Calculated properties

ordered Ge0.5Si0.5O2 (space group P21/c) by HSE06@PBE → theoretical Eg^dir 4.958 eV
SnPbZrTiO6 (space group Pmm2) by LDA+U → V/N 13.1 A^3/atom
GaTeCl (space group Pnnm), free-standing 2D crystal, 1 layer by PBE+D3 → E_vac − E_CBM 4.17 eV
zinc blende cadmium(II) sulfide (space group F-43m), (110) facet, 6.2 Å film by PET-OMat-S (machine-learned potential) → E_surf 0.38 J/m^2
InAlN2 (space group I-42d), (110) surface, 6.6 Å film by GGA-PBEsol → E_vac − E_CBM 4.32 eV
InSbSTe2 (space group R3m), free-standing 2D crystal, 3 layers by HSE06@PBE → theoretical Eg^dir 1.150 eV
LiLaCdP2 (space group Pmmm) by GGA-PBEsol → E_f -0.80 eV/atom
potassium phosphide (K3P) (space group P63/mmc), (0001) facet, 5.1 Å film by GGA-PBE → E_vac − E_CBM 1.83 eV
zirconium(IV) sulfide (ZrS2), Bi-on-S substitution (BiS) in a sheet, 1 in 24 by HSE06 hybrid DFT (remark: doubtful) → net spin magnetisation per cell 1 μB, maximum spin magnetic moment on a single atom 0.298 μB
disilicon dinitride oxide (Si2N2O), slab cut parallel to the (110) plane, about 9 Å thick, with P for the outermost N by DFT-LDA → IP 5.90 eV
ordered Ga0.5Al0.5N (space group Pmn21), (100) facet, 7.9 Å film by DFT-LDA → theoretical Eg^dir 2.091 eV
CuBS2 (space group I-42d), Be substituting for B, 1 in 8 by GGA-PBEsol (remark: doubtful) → net spin magnetisation per cell 0.467 μB, maximum spin magnetic moment on a single atom 0.031 μB
alpha-cristobalite germanium oxide (space group P41212), (001) facet, 9.0 Å film by HSE06@PBE → theoretical Eg 3.79 eV [observed: bulk GeO2 (rutile, P42/mnm): band gap 4.68 eV (10 K, optical absorption)]
In3AlAs3Bi (space group Amm2), Se-on-Bi substitution (SeBi), 1 in 4 by GGA-PBEsol → substitutional energy -1.42 eV
zinc blende tin carbide, (110) facet, 3.6 Å film, hydrogen-capped by r2SCAN meta-GGA → IP 5.13 eV
Be2Cd4ZnHgSe8 (space group Cm) by GGA-PBE → average bond length from Zn to its 4 closest atoms 2.553 Å, average bond length from Hg to its 4 closest atoms 2.710 Å
YAlO3 (space group Imma), neutral Al-on-Y antisite, 40-atom cell by optB88-vdW → theoretical widest gap in the density of states around EF 4.396 eV, theoretical energy gap between occupied and unoccupied states 4.396 eV
beta-Sn3N4 (space group P63/m) by PET-OMAD-S (machine-learned potential) → V/N 16.6 A^3/atom
KSbSe2 (space group P2/c), (001) facet, 6.3 Å film by PET-OMat-S+D3(BJ) (machine-learned potential) → E_surf 0.26 J/m^2
CaCdGeP2 (space group P63mc), (11-20) facet, 7.9 Å film by PBE0+D3(BJ)-ATM (remark: doubtful: the step to a band edge, which was taken from another method's bands, may not hold here) → IP 5.24 eV
K2Au3 (space group Immm), (100) surface, 7.3 Å film by r2SCAN meta-GGA → E_surf 0.46 J/m^2
zinc silicon nitride (ZnSiN2) (space group R3m), Ga-on-Zn substitution (GaZn), under +0.8% of biaxial strain in the (0001) plane (on the ordered crystal's own axes), 1 in 7 by PBE+D3(BJ) → theoretical widest gap in the density of states around EF 0.833 eV, theoretical energy gap between occupied and unoccupied states 0.000 eV
Ru2RhAl3 (space group P-3m1) by SCAN (remark: doubtful) → density of states N(E) averaged over approximately EF ± 0.4 eV 0.462 states/eV per atom
magnesia (MgO), (001) facet, 17.0 Å film by DFT-LDA → IP 5.50 eV [observed: MgO (Fm-3m): ionisation energy 9.1 eV (UPS)]